crystal  space group  theory  result  experiment
ordered AuIn0.5Al0.5O2  P-3m1  HSE  bulk modulus calculated with the HSE06 hybrid functional 159 GPa; shear modulus (HSE06) 50 GPa; HSE06 Young's modulus 136 GPa  -
ScTi3C4 (111)  Pm-3m  r²SCAN  surface energy per unit area 1.94 J/m2  -
orthorhombic PtSi  -  DFT-LDA  volume per atom 14.7 A^3/atom  volume 14.79 Å³/atom (diffraction)
In4Se3S2  C2/m  HSEsol  ρ_calc 5.84 g/cm³; energy relative to competing phases 85 meV atom⁻¹  -
Ba3VAs3O  Pnma  r2SCAN+rVV10  net magnetic moment μ 0.00 μ_B/atom  -
Th3SiBi2  Fddd  r2SCAN+rVV10  enthalpy of formation -0.81 eV/atom  -
EuNiSi3  I4mm  r²SCAN  net magnetic moment μ 1.33 μ_B/atom  -
Hf2VFeAl2  Amm2  r²SCAN  enthalpy of formation -0.34 eV/atom  -